Computed values

Q: What does an independent-particle absorption spectrum (r²SCAN, shifted to HSE06's gap) give for Cu2Ba3O6 (Cmmm, orthorhombic)?
A: The theoretical absorption onset relative to the band gap is 0.13 eV, the birefringence at a wavelength of 589 nm is 1.532 and the index of refraction at 589 nm is 3.09.

Q: What does an independent-particle absorption spectrum (r²SCAN+rVV10, shifted to HSE06's gap) give for BaTb2S4 (Pnma) (remark: 4f levels left out)?
A: The theoretical absorption onset relative to the band gap is 0.77 eV, the birefringence at a wavelength of 589 nm is 0.063 and the index of refraction at 589 nm is 2.48.

Q: What does an independent-particle absorption spectrum (r²SCAN+rVV10, shifted to HSE06's gap) give for In2BaO4 (P2_1/c, monoclinic)?
A: The theoretical absorption onset relative to the band gap is 0.46 eV, the birefringence at a wavelength of 589 nm is 0.016 and the index of refraction at 589 nm is 2.07.

Q: What does an independent-particle absorption spectrum (r²SCAN, shifted to HSE06's gap) give for Ni5Zr3YSb5 (P1, triclinic)?
A: The theoretical absorption onset relative to the band gap is 0.63 eV, the birefringence at a wavelength of 589 nm is 0.191 and the index of refraction at 589 nm is 4.91.

Q: What does r2SCAN meta-GGA give for ZnHgAs4 (Pc, monoclinic) (gap: own, wavelength: 1064, thickness: 500)?
A: The theoretical absorption onset relative to the band gap is 0.09 eV, the theoretical Kane parameter Ep for the transition across the lowest direct bandgap is 2.08 eV, the index of refraction at 1064 nm is 3.67 and the birefringence at a wavelength of 1064 nm is 0.095.

Q: What does an independent-particle absorption spectrum (r²SCAN, shifted to HSE06's gap) give for PtRh3Zr3YSb4 (R3m, rhombohedral)?
A: The theoretical absorption onset relative to the band gap is 0.52 eV, the birefringence at a wavelength of 589 nm is 0.104 and the index of refraction at 589 nm is 4.93.

Task: estimate the an independent-particle absorption spectrum (r²SCAN, shifted to HSE06's gap) result for NbLuO3 (Ima2, orthorhombic).
Answer: theoretical absorption onset relative to the band gap 0.04 eV, birefringence at a wavelength of 589 nm 1.157 and index of refraction at 589 nm 2.91

Task: estimate the an independent-particle absorption spectrum (r²SCAN, shifted to HSE06's gap) result for tungsten diselenide (P-6m2, hexagonal).
Answer: theoretical absorption onset relative to the band gap 0.53 eV, birefringence at a wavelength of 589 nm 1.181 and index of refraction at 589 nm 3.91
Experimentally, WSe2 (P63/mmc) has a refractive index of 4.5 (at 589 nm, only one index listed). Experimentally, WSe2 (layered, uniaxial, P63/mmc) has a size of the birefringence of 1.34 (at 1550 nm, optically negative, spectroscopic ellipsometry).

Task: estimate the an independent-particle absorption spectrum (r²SCAN, shifted to HSE06's gap) result for ZrYBaRb3Sb4 (P1, triclinic).
Answer: theoretical absorption onset relative to the band gap 0.18 eV

Task: estimate the an independent-particle absorption spectrum (r²SCAN, shifted to G0W0's gap) result for Ta2O3Br3 (Amm2) (gap: G0W0, wavelength: 421, thickness: 500).
Answer: theoretical absorption onset relative to the band gap 0.31 eV, index of refraction at 421 nm 2.03 and birefringence at a wavelength of 421 nm 0.266

Task: estimate the an independent-particle absorption spectrum (r²SCAN, shifted to G0W0's gap) result for NbMg6O8 (Pmma, orthorhombic) (gap: G0W0, wavelength: 589, thickness: 500).
Answer: theoretical absorption onset relative to the band gap 0.29 eV, index of refraction at 589 nm 1.89 and birefringence at a wavelength of 589 nm 0.272

Q: What does r2SCAN meta-GGA give for Ga2Se5 (I4/m, tetragonal) (gap: own, wavelength: 800, thickness: 500)?
A: The theoretical absorption onset relative to the band gap is 0.03 eV, the theoretical Kane parameter Ep for the transition across the lowest direct bandgap is 2.23 eV, the index of refraction at 800 nm is 3.27 and the birefringence at a wavelength of 800 nm is 0.830.

Task: estimate the an independent-particle absorption spectrum (r²SCAN+U, shifted to HSE06's gap) result for Rh2O3(II)-type iron(III) oxide (Pbcn, orthorhombic) (gap: HSE06, wavelength: 193, thickness: 500).
Answer: theoretical absorption onset relative to the band gap 0.11 eV, index of refraction at 193 nm 1.95 and birefringence at a wavelength of 193 nm 0.146
In the lab, Fe2O3 (hematite, R-3c) shows a size of the birefringence of 0.28 (at 589 nm, uniaxial negative). In the lab, Fe2O3 (trigonal, R-3c) shows a refractive index of 3.042 (293 K).

Q: What does an independent-particle absorption spectrum (r²SCAN+rVV10, shifted to HSE06's gap) give for barium iodate (C2/c, monoclinic) (gap: HSE06, wavelength: 589, thickness: 500)?
A: The theoretical absorption onset relative to the band gap is 0.11 eV, the index of refraction at 589 nm is 1.95 and the birefringence at a wavelength of 589 nm is 0.141.

Q: What does an independent-particle absorption spectrum (r²SCAN+rVV10, shifted to HSE06's gap) give for DyHS (P6_3/mmc, hexagonal) (remark: 4f levels left out)?
A: The theoretical absorption onset relative to the band gap is 0.29 eV, the birefringence at a wavelength of 589 nm is 0.104 and the index of refraction at 589 nm is 2.78.

Task: estimate the r²SCAN+U+rVV10 result for ScCuO3 (Pnma, orthorhombic).
Answer: theoretical absorption onset relative to the band gap 0.04 eV

Task: estimate the an independent-particle absorption spectrum (r²SCAN+rVV10, shifted to HSE06's gap) result for RbErMgBr6 (P312) (gap: HSE06, wavelength: 589, thickness: 500) (remark: 4f levels left out).
Answer: theoretical absorption onset relative to the band gap 0.02 eV, index of refraction at 589 nm 1.74 and birefringence at a wavelength of 589 nm 0.011

Q: What does an independent-particle absorption spectrum (r²SCAN, shifted to G0W0's gap) give for ZnAl2Te4 (I-42m) (gap: G0W0, wavelength: 193, thickness: 500)?
A: The theoretical absorption onset relative to the band gap is 0.16 eV, the index of refraction at 193 nm is 2.12 and the birefringence at a wavelength of 193 nm is 0.248.

Q: What does an independent-particle absorption spectrum (r²SCAN+rVV10, shifted to HSE06's gap) give for Sn3Ga8Te17 (P4, tetragonal)?
A: The theoretical absorption onset relative to the band gap is 0.11 eV.

Task: estimate the an independent-particle absorption spectrum (r²SCAN+U, shifted to HSE06's gap) result for chromium orthovanadate (Pmn2_1, orthorhombic) (gap: HSE06, wavelength: 193, thickness: 500).
Answer: theoretical absorption onset relative to the band gap 0.27 eV, index of refraction at 193 nm 2.21 and birefringence at a wavelength of 193 nm 0.310

Q: What does an independent-particle absorption spectrum (r²SCAN+rVV10, shifted to HSE06's gap) give for AlGa2Mg6LiTe9 (P2/c, monoclinic)?
A: The theoretical absorption onset relative to the band gap is 0.28 eV, the birefringence at a wavelength of 589 nm is 0.043 and the index of refraction at 589 nm is 2.72.